Computed values

formula, space group, system, theory, result, expt.
o-hafnium(IV) oxide, Pca21, +0.5% axial strain in the [100] direction, CAM-B3LYP, calculated bandgap energy 9.27 eV, unstrained HfO2 (phase not stated): band gap 5.9 eV
ZrVSe2Te2, P2/m, -, M06-SX, calculated bandgap energy 0.00 eV, -
K3Cu3P2, R-3m, at 4 GPa, revTPSS, calculated bandgap energy 1.16 eV, -
tetragonal ordered Hf0.5Ti0.5Cu2In, P4/mmm, -, HSEsol, density of electronic states g(E) within roughly 0.2 eV on either side of the Fermi level 0.345 states/eV per atom, -
tetragonal Mo2Si, I4/mmm, -, PET-MAD-S 1.6 (machine-learned potential), mean atomic volume 14.4 Å^3/atom, -
trigonal RhAgS2, P-3m1, -, r²SCAN+D3(BJ)-ATM, reciprocal of the direction-averaged inverse hole effective mass 0.375 m₀, -
cubic ordered Ge0.125Si0.875C, F-43m, -, GGA-PBEsol, static k value 10.5, -
tetragonal SnCdLi2S4, I-42m, (001) in-plane biaxial strain of +3%, HSE, calculated bandgap energy 2.73 eV, "unstrained SnCdLi2S4 (Pmn21): band gap 3.26 eV (powder, diffuse reflectance)"
CdInPS, R3m, "+2.4% uniaxial strain along [0001], other dimensions held", PBEsol0, calculated direct band gap 1.898 eV, -
BaMg2As2O8, R-3, at 3 GPa, r²SCAN, mean atomic volume 12.4 Å^3/atom, -
orthorhombic Ni2CuLa2, Immm, -, r²SCAN, density of electronic states g(E) within roughly 0.2 eV on either side of the Fermi level 0.773 states/eV per atom; Drude plasma energy ħω_p averaged over directions 3.819 eV; directionally averaged resistivity–mean free path product 13.28 10⁻¹⁶ Ω m², -
monoclinic PbBrI, P21/m, -, rVV10, mean atomic volume 39.9 Å^3/atom, -